Computed values

compound, space group, system, functional, remark, result, observed
gaseous IrH(acac)(OH), -, acac: acetylacetonate, ωB97X-D3(BJ), -, electric dipole magnitude 3.89 D, -
isolated slab with 2 metal-atom layers built from bulk non-polar Pbcn HfO2 in the (110) orientation, -, "indexed on a 4.9 × 5.7 × 5.2 Å cell, bare", HSE06 on r²SCAN+rVV10 geometries, not checked against measurements; the k-mesh can miss a band edge, "χ (bulk CBM, two-surface average) 1.36 eV", -
NiAl (nickel monoaluminide), #221, "(401) slab, unreconstructed, vicinal to Al-ended (100), second lowest-energy edge termination in PBEsol at midway chemical potentials, whose least coordinated atom is Al with 6 neighbours, with 0.5 more Al atoms per period than the crystal and its terraces would have", DFT-PBEsol, not checked against measurements, work function 4.1 eV, "NiAl (Pm-3m): work function 4.8 eV (single crystal, (110) face)"
3-layer stack of GaS in AbbA BccB CbbC stacking, -, "sites lettered from the bottom, anions in capitals", r²SCAN+rVV10, not checked against measurements, "electrostatic potential offset of layer 2 relative to layer 1 (averaged over each layer's atoms, layers labelled from the bottom) -4.2 mV; charge transfer (CT) in electrons from lower layer 1 to upper layer 2 0.50 ×10¹² cm⁻²; electrostatic potential offset of layer 3 relative to layer 2 (averaged over each layer's atoms, layers labelled from the bottom) -5.9 mV; charge transfer (CT) in electrons from lower layer 2 to upper layer 3 0.02 ×10¹² cm⁻²", -
hexagonal La2O3, P-3m1, "Ge on La's site next to N on O's site, charge +2, at a 4-fold site of O, C1 symmetry", RPBE at r²SCAN's lattice, further local modes may be missing, N–O bond length at the defect 1.516 angstrom, -
hydrogen-covered GaN(0001), -, "reaction InCH3(g) + H* → InH(CH3)* (insertion in a surface bond) at a surface Ga atom, H on three top atoms in four, 1.05 nm² cell", ωB97M-V//r²SCAN+rVV10, not checked against measurements; other bonds change too, reaction energy relative to the separated reactants -2.09 eV, -
bare (100)-oriented Si surface reconstructed into a p(2×2) pattern of tilted dimers, -, "PCl3 adsorbed, 1.18 nm² cell, gas at 10 Pa", transition-state theory on HSE06-D3(BJ)//r²SCAN+rVV10, not checked against measurements, "log10(equilibrium coverage) of the molecularly adsorbed species at 250 °C, as a fraction of sites and with reactions neglected -1.4", -
reaction Ni(iPr-dad)2(g) + 4 SiH2I2(g) → NiSi2(s) + iPr-dad(g) + 2 SiI4(g) + CH3CHCH2(g) + CH2CCH2(g) + 2 HCN(g) + 6 H2(g), -, "iPr-dad: 1,4-diisopropyl-1,4-diazabutadiene", r²SCAN+rVV10//rev-vdW-DF2, "this method missed its lab check, putting depositions too far uphill", E_elec(products) − E_elec(reactants) 5.73 eV; reaction free energy at 200 °C with each gas at 1 bar -0.53 eV; reaction free energy at 300 °C with each gas at 1 bar -1.64 eV; reaction free energy at 400 °C with each gas at 1 bar -2.75 eV, -
gas-phase reaction RhI3 → RhI2 + I, -, -, ωB97M-V//PBE0-D3(BJ), "not checked against measurements; unsure, as CCSD(T) disagrees; a ground state's spin is unsure", bond dissociation energy at 298 K (as an enthalpy) 144.5 kJ/mol; Gibbs free energy change of the reaction at 298 K and 1 bar 106 kJ/mol; Gibbs free energy change of the reaction at 500 K and 1 bar 79 kJ/mol; Gibbs free energy change of the reaction at 700 K and 1 bar 52 kJ/mol, -
CuAu-ordered Ga0.5Al0.5As, -, "Mn-for-Ga substitution, an ordered alloy", r²SCAN with HSE06 band edges, a further charge may be stable; this method missed its lab check, highest thermodynamically stable charge state 0.00 e; minimum stable charge state -1 e, -
Al3Sc, Pm-3m, Re on Sc's site, PBEsol + defect scattering theory, not checked against measurements, dilute-limit defect resistivity per at.% 21.7 μΩ cm per at.%, -
zinc blende gallium(III) arsenide, -, "Si–N defect pair (Si_Ga–N_As), charge -1, atom: Si with 1 N at 1.72 Å, 1 Ga at 2.48 Å and 2 As at 2.57 Å, part of the defect", r²SCAN ΔSCF, such values missed their lab check; one k-point can split like atoms by about 0.3 eV; the frozen core may make Si's shifts 10 to 20% too large, "ΔEB(Si 2p) relative to Si_Ga (q = +1) -0.95 eV; initial-state term of ΔEB(Si 2p) (reference: Si on the Ga site, defect charge +1) -1.03 eV; final-state relaxation contribution to the Si 2p BE shift (reference: Si on the Ga sublattice at charge +1) 0.08 eV", -